Simulation summary

formula  space group  system  theory  V/N [Å^3/atom]  experiment
Ca<sub>2</sub>Mg(BO<sub>3</sub>)<sub>2</sub>  #12  -  HSE  10  -
TiNb2O7  Cm  -  HSE  13  -
La8Ga7SbO24  P-1  no spin  HSE  12  -
Nd<sub>4</sub>Ni<sub>7</sub>In<sub>8</sub>  #65  -  r²SCAN  20  -
Y<sub>3</sub>SbO<sub>6</sub>  #148  -  r²SCAN  15  -
AgPbSbTe3  P3m1  -  r2SCANh  31  -
Ruddlesden-Popper Sr<sub>3</sub>Mn<sub>2</sub>O<sub>7</sub>  -  -  r²SCAN  12  -
Zn<sub>7</sub>Be<sub>8</sub>RhS<sub>16</sub>  #1  -  r²SCAN  17  -
YNiBC  #129  -  r²SCAN  12  -
MnAl<sub>2</sub>  #139  -  GGA-PBEsol  13  -
GaRuO4  Cmmm  -  r²SCAN  10  -
Bi<sub>2</sub>Sb<sub>2</sub>Te<sub>3</sub>Se<sub>3</sub>  #160  -  HSE06+D3  29  -
NbFe<sub>3</sub>Ni<sub>12</sub>  #229  -  r²SCAN  11  -
SrCu<sub>2</sub>O<sub>3</sub>  #65  -  r²SCAN  13  -
Sr23CaSn4O32  Cmmm  -  r2SCANh  17  -
hexagonal GeSb<sub>4</sub>Te<sub>7</sub>  #164  -  r2SCAN+D4  32  -
ordered Hg<sub>0.25</sub>Zn<sub>0.75</sub>S  #31  -  r2SCAN+rVV10  21  -
Sc<sub>2</sub>SnO  #62  -  r²SCAN  19  -
Na<sub>15</sub>Pt<sub>8</sub>InH<sub>16</sub>F<sub>64</sub>  #5  -  r²SCAN  12  -
hexagonal Bi<sub>2</sub>Ge<sub>2</sub>Te<sub>5</sub>  #164  -  rev-vdW-DF2  31  -
Ti<sub>2</sub>MoPd  #123  -  r2SCAN+rVV10  15  -
Y12Ni6Tl  Im-3  -  r²SCAN  24  -
Ni2CrTe3  P21/m  -  r2SCAN+rVV10  22  -
PtC4O2N2H10Cl2  P-1  -  r2SCAN+rVV10  10  volume 10.93 Å³/atom (100 K, diffraction)
TiWRe2  Fm-3m  -  r2SCAN+rVV10  15  -
NbCuGe  Pnma  -  r²SCAN  15  -
rock-salt HfB  -  without spin polarization  r²SCAN  14  -
Ta<sub>5</sub>NbC<sub>6</sub>  #12  -  r²SCAN  11  -
BaMg<sub>2</sub>Ge<sub>2</sub>  #139  -  r2SCAN+rVV10  24  volume 24.71 Å³/atom (diffraction)
Rh<sub>3</sub>Sn  #194  -  r²SCAN  15  -
ThGeSe  #139  -  r²SCAN  24  -
Hf5Si3  P63/mcm  -  r2SCAN+rVV10  18  -